Compound  Space group  System  Theory  Calculated E$_g$ [eV]  measured
Sr$_2$CoSbO$_6$  C2/m, #12  -  r2SCAN+U  1.58  -
LiMgAlH$_6$  P321, #150  -  DD-RSH-CAM  5.76  -
Cs5CuAs2  R-3m  -  HSE06  1.50  -
C2N4S2  C2/m  -  r2SCAN+D4  2.65  -
Na$_2$Sn$_2$Te$_3$  I2$_1$3, #199  -  HSE06  0.69  -
TlAgCdS$_2$  I$\bar{4}$m2, #119  -  r2SCAN  1.12  -
Cs$_3$Sn$_3$SiCl$_{13}$  Pm, #6  -  HSEsol  3.12  -
KIBr$_2$  Pnma, #62  -  G0W0 with spin-orbit coupling  3.79  -
RbLuW$_2$O$_8$  C2/c, #15  -  an optimally tuned hybrid with spin-orbit coupling  5.72  -
Cs3N2Br9  Cm  -  HSE06  2.51  -
strontium zinc oxide  Pnma, #62  -  HSE06  3.85  SrZnO2 (Pnma): band gap = 3.95 eV (nanostructure, optical absorption edge)
S8O  P-1  -  r2SCAN+D4  2.42  -
TaV2C2P  P63/mmc  no spin  r2SCAN  0.00  -
CuScS2  P-3m1  -  HSE06  1.21  CuScS2 (P3m1): band gap = 2.05 eV (powder, diffuse reflection spectroscopy)
KHgF$_3$  R$\bar{3}$c, #167  -  HSE06  2.73  -
BiTeI  P3m1  start: r²SCAN  GW (G₀W₀@r2SCAN)  1.85  band gap = 0.36 eV (trigonal polar layered, optical spectroscopy)